Computed values

Measurements on Cu2SnS3 (Cc) find a volume of 20.11 Å³/atom (diffraction). With PBEsol, we obtain for mohite (dicopper tin trisulfide) a volume of 19.6 A^3/atom.

Calculations on Sn3SiGe4 in P3m1 (-1.5% biaxial strain in the (11-20) plane, other dimensions held) with GFN1-xTB (tight binding) yield an E$_{strain}$ of 4.943 meV atom⁻¹ and a mean biaxial stress (tension positive) of -2.069 GPa.

Calculations on InAl$_2$As$_3$ in No. 21 (+1.6% axial strain in the [010] direction) with PBEsol yield an E$_{strain}$ of 1.205 meV atom⁻¹ and a σ (uniaxial, tension positive) of 1.039 GPa.

Calculations on B2 PtAl in No. 221 (+1.5% biaxial strain in (001), no Poisson relaxation) with PBE yield a lowest optical phonon frequency at Γ (imaginary shown as negative) of 187.7 1/cm.